DFT results

Calculations on Ti2ZrPb3O9 (space group Cmmm) with PBEsol+U yield a cell volume per atom of 13.0 Å3/atom.
With PBE, we obtain for HfZrN2 (space group P4/mmm) a cell volume per atom of 11.8 Å3/atom.
With PBE, we obtain for NbCuO2S (space group Cc) a cell volume per atom of 14.1 Å3/atom.
Calculations on CuAuCo (space group P3m1) (under 10 GPa) with EAM (force field) yield a cell volume per atom of 12.8 Å3/atom.
With PBE, we obtain for Ru3Sr2BaO9 (space group P4/mmm) a cell volume per atom of 12.7 Å3/atom.
With PBE, we obtain for CsCl-type cobalt monoaluminide a cell volume per atom of 11.6 Å3/atom.
With PBE+U, we obtain for Y2Fe2O5 (space group Pbam) a cell volume per atom of 12.4 Å3/atom.
With PBE, we obtain for Ag2Na (space group Fd-3m) (under 2.5 GPa) a cell volume per atom of 20.6 Å3/atom. In experiments on Ag2Na (Fd-3m) at ambient pressure, the volume is 20.72 Å³/atom (diffraction).